r2SCAN run on orthorhombic LiSe3ThTl [No. 63] finished: calculated smallest direct gap = 2.682 eV
HSE06 run on monoclinic Bi2ClS4Y [No. 12], at 1 GPa finished: calculated smallest direct gap = 2.790 eV
mBEEF run on orthorhombic BiO7Sc3 [No. 63] finished: calculated smallest direct gap = 2.104 eV
r2SCAN+rVV10 run on Cl [Pbca], at 4 GPa finished: calculated smallest direct gap = 1.922 eV
HSE06 run on rhombohedral CdCl6Ge [No. 148] finished: calculated smallest direct gap = 3.027 eV, Hill shear modulus = 14.38 GPa, modulus of elasticity (Hill average) = 36.54 GPa, C11 = 39.76 GPa, C12 = 12.42 GPa, C13 = 20.34 GPa
HSE06 run on tetragonal CuHgNaS4Si [No. 82] finished: calculated smallest direct gap = 1.979 eV
ωB97X run on RbBiSTe [R3m] finished: calculated smallest direct gap = 6.385 eV
PBE0@PBE run on monoclinic Cd3Mg2O6Zn [No. 10], uniaxial [010] strain of -1% finished: calculated smallest direct gap = 2.825 eV
WC run on orthorhombic BiMoN3 [No. 40] finished: calculated smallest direct gap = 1.052 eV
r2SCANh run on NOCl [Pnma], at 4 GPa finished: calculated smallest direct gap = 2.671 eV
HSE06 run on trigonal MgPb5Se3Te3 [No. 156] finished: calculated smallest direct gap = 1.091 eV
r2SCAN+SOC run on LiAcFeH6 [P3m1], -1.5% uniaxial strain along [0001] finished: calculated smallest direct gap = 1.069 eV
GW (G₀W₀@PBEsol) run on orthorhombic Cl2HNa [No. 58], +4.5% strain along the [010] axis, no transverse cell relaxation finished: calculated smallest direct gap = 8.188 eV
vdW-DF3-opt1 run on cassiterite (O2Sn), -3% biaxial strain parallel to (100) finished: calculated smallest direct gap = 1.448 eV [experiment: unstrained O2Sn (rutile, P42/mnm): band gap 3.59 eV (direct forbidden)]
QSGW run on cubic Ca2O6SbSc [No. 225] finished: calculated smallest direct gap = 6.961 eV
HSE12s run on trigonal F2O6P2Te [No. 147], +1% biaxial strain parallel to (0001) finished: calculated smallest direct gap = 5.155 eV
LDA run on orthorhombic C4H6N2S2Sn [No. 59], at 1 GPa finished: calculated smallest direct gap = 3.644 eV
HSE06 run on monoclinic Pt2Se6Sn [No. 12] finished: calculated smallest direct gap = 1.586 eV
r2SCAN+D4 run on C4H4N6S5 [P21/c] finished: calculated smallest direct gap = 1.250 eV
rMS-RPBEl run on n = 3 Ruddlesden–Popper O10Sr4Ti3, at 6 GPa finished: calculated smallest direct gap = 2.563 eV
TASK run on tetragonal O5Sc2Sr3Te [No. 123] finished: calculated smallest direct gap = 3.822 eV
r2SCAN run on rhombohedral Cl6SnZn [No. 148], +1.5% biaxial strain parallel to (0001) finished: calculated smallest direct gap = 2.348 eV
LDA run on monoclinic C6H8N8O8 [No. 12], at 1.5 GPa finished: calculated smallest direct gap = 1.298 eV
HSE06 run on hexagonal CrSi2, uniaxial [11-20] strain of -2% finished: calculated smallest direct gap = 1.680 eV, strain energy Es = 6.679 meV/atom, axial stress under uniaxial loading (tensile positive) = -9.339 GPa [experiment: unstrained CrSi2 (P6222): smallest direct gap 0.67 eV (optical absorption)]
LDA run on orthorhombic ordered GaP0.2As0.8 [No. 44], +1.5% biaxial strain parallel to (001) finished: calculated smallest direct gap = 0.475 eV [experiment: GaP0.2As0.8 (alloy, F-43m): band gap 1.67 eV (polycrystal, 1e+17 carriers per cm³, 300 K, direct, electroreflectance)]
DSH run on rhombohedral MgSSeZn [No. 160] finished: calculated smallest direct gap = 3.461 eV
DD-r2SCANH run on monoclinic C28H22O2S4 [No. 14] finished: calculated smallest direct gap = 2.264 eV
HISS run on triclinic C8H9NOS [No. 2], at 3 GPa finished: calculated smallest direct gap = 4.855 eV, hole eff. mass (directional harmonic avg.) = 1.839 mₑ
DD-r2SCANH run on cubic GeMg6O8 [No. 225], +1.6% biaxial strain parallel to (001) finished: calculated smallest direct gap = 7.822 eV
r2SCAN50 run on orthorhombic InS [No. 58] finished: calculated smallest direct gap = 5.022 eV [experiment: smallest direct gap 2.58 eV (orthorhombic, single crystal, 10 K, optical absorption)]
EV93 run on Bi2GeO5 [Cmc21], -3% biaxial strain in the (001) plane finished: calculated smallest direct gap = 2.910 eV [experiment: Bi2GeO5 (orthorhombic, Cmc21): optical gap 3.35 eV (powder, nanostructure, from absorption edge near 370 nm, nanosheet microflowers, UV-vis diffuse reflectance)]
HSE06 run on GeSc4Se7 [P-3m1] finished: calculated smallest direct gap = 1.943 eV